We ran SCAN+rVV10 on TaS (R-3m) and found that its atomic volume is 15.3 Å³/atom.
When In2GaAlN4 (I-4) is calculated with SCAN, the atomic volume is 13.0 Å³/atom.
We ran DFT-PBEsol on Pb2HfZrO6 (P1) and found that its atomic volume is 14.2 Å³/atom.
When ScVO4 (P2/c) (P = 3 GPa) is calculated with DFT-PBEsol, the atomic volume is 9.9 Å³/atom. In the lab, ScVO4 (I41/amd) at ambient pressure shows a volume of 11.72 Å³/atom (diffraction).
We ran SevenNet-l3i5 (machine-learned potential) on CaPbF6 (Fm-3m) (P = 6 GPa) and found that its atomic volume is 18.8 Å³/atom.
We ran AM05 on Heusler ScPd2Sn (Fm-3m) and found that its atomic volume is 17.1 Å³/atom. Measurements on it find a volume of 17.19 Å³/atom (diffraction).
We ran r2SCAN+rVV10 on NbC (Pm-3m) and found that its atomic volume is 14.1 Å³/atom. As measured, NbC (Fm-3m) has a volume of 11.16 Å³/atom (diffraction).
We ran HSE06+D3(BJ) on ZrGeS3Se (Cmc21) and found that its atomic volume is 21.1 Å³/atom.